Calculated properties

Task: estimate the HSE06 result for tetragonal cesium zinc tin telluride (Cs2ZnSnTe4) in I-42m.
Answer: computed minimum direct band gap 2.164 eV

Task: estimate the PET-OMAD-S (machine-learned potential) result for rhombohedral hafnium cobalt nickel silicide (HfCoNiSi3) in R3m (-0.5% biaxial strain in the (0001) plane).
Answer: wavenumber of the lowest-lying optical phonon at the Brillouin zone centre (negative if imaginary) 114.1 1/cm

Q: What does r2SCAN give for rhombohedral Ca-Co-Au compound Ca2Co3Au in R-3m (-2% biaxial strain in the (10-10) plane)?
A: The cell volume per atom is 16.7 Å3/atom.

Q: What does BLYP give for rhombohedral sodium gold selenide (Na3AuSe2) in R-3c?
A: The effective mass of electrons is 0.33 m_e.

Task: estimate the PET-MAD-S 1.6 (machine-learned potential) result for tetragonal Ta-Mo compound Ta5Mo in P4/mmm.
Answer: wavenumber of the lowest-lying optical phonon at the Brillouin zone centre (negative if imaginary) 68.80 1/cm

Q: What does r2SCAN+D3(BJ) give for trigonal Ga4Te3Se in P3m1 (at 4.5 GPa)?
A: The wavenumber of the lowest-lying optical phonon at the Brillouin zone centre (negative if imaginary) is 29.69 1/cm.

Task: estimate the r2SCAN result for trigonal Pb3SeTe2 in P-3m1.
Answer: wavenumber of the lowest-lying optical phonon at the Brillouin zone centre (negative if imaginary) 18.08 1/cm

Task: estimate the AM05 result for tetragonal Rb2AgZrOF5 in I4mm (on the lattice of Rb2NaZrOF5).
Answer: computed bandgap energy 2.87 eV

Task: estimate the PET-OMAD-S (machine-learned potential) result for LaTaO4 in C2/c.
Answer: cell volume per atom 13.9 Å3/atom
As measured, LaTaO4 (Cmc21) has a volume of 13.63 Å³/atom (diffraction).

Task: estimate the Hartree-Fock+SOC result for orthorhombic barium strontium oxide (BaSr2O3) in Immm (remark: without LO-TO splitting).
Answer: top zone-centre optical mode 371 1/cm

Task: estimate the rev-vdW-DF2 result for 4H-stannic sulfide (+2% biaxial strain in the (0001) plane) (remark: without LO-TO splitting).
Answer: top zone-centre optical mode 330 1/cm
In the lab, unstrained SnS2 (P-3m1) shows a highest zone-centre phonon of 339 cm⁻¹ (single crystal, room-temperature far-infrared reflectivity).

Task: estimate the MACE-MPA-0+D3(BJ) (machine-learned potential) result for monoclinic copper niobium oxide (CuNbO3) in C2/m (+1% biaxial strain in the (001) plane).
Answer: wavenumber of the lowest-lying optical phonon at the Brillouin zone centre (negative if imaginary) 35.01 1/cm

Q: What does PBEsol give for hexagonal Ti4SnN2O in P-6m2?
A: The K_0 is 192 GPa.

Task: estimate the HSE06 result for RbCsAg2Te2 in C2/m.
Answer: highest Γ-point phonon frequency of the simulation cell 138.0 1/cm

Q: What does MACE-MPA-0 (machine-learned potential) give for orthorhombic titanium zirconium tantalum nitride (TiZrTa2N4) in Pmm2 (remark: without LO-TO splitting)?
A: The top zone-centre optical mode is 658 1/cm.

Task: estimate the OFR2 result for tetragonal Ca-Ga-Sn compound Ca2GaSn in P4/mmm.
Answer: cell volume per atom 25.7 Å3/atom

Task: estimate the GFN1-xTB (tight binding) result for monoclinic Al2Ga2NAs3 in Cm.
Answer: cell volume per atom 19.7 Å3/atom

Task: estimate the r2SCAN result for orthorhombic scandium vanadium nitride (ScV2N2) in Immm.
Answer: density 5.102 g/cm^3, mean nearest-neighbour (NN) spacing 2.014 Å, lattice constant a 3.011 Å, length of lattice vector b 3.886 Å, c-axis lattice parameter 9.729 Å and average of the 4 shortest interatomic distances from the V site 1.995 Å

Q: What does SevenNet-l3i5 (machine-learned potential) give for rhombohedral gold nickel telluride (AuNiTe2) in R-3m?
A: The wavenumber of the lowest-lying optical phonon at the Brillouin zone centre (negative if imaginary) is 23.69 1/cm.

Task: estimate the HSE06 result for trigonal K2RhO2F in P-3m1.
Answer: ΔH_f -1.66 eV atom⁻¹

Q: What does LAK give for hexagonal strontium nickel phosphide (SrNiP) in P-6m2 (on the lattice of SrPtP) (remark: doubtful)?
A: The maximum site-projected spin moment is 0.441 Bohr magnetons.

Q: What does PBE0 give for 2H-YCuO2 in P63/mmc (-1.6% biaxial strain in the (10-10) plane)?
A: The computed bandgap energy is 4.59 eV.
Experiment gives unstrained YCuO2 (phase not stated) an optical gap of 3.5 eV.

Task: estimate the r2SCAN result for tetragonal BaGeP2 in I-42d.
Answer: effective mass of electrons 0.36 m_e

Task: estimate the r2SCAN result for tetragonal calcium aluminum niobium oxide (Ca2AlNbO6) in I4/m.
Answer: cell volume per atom 11.1 Å3/atom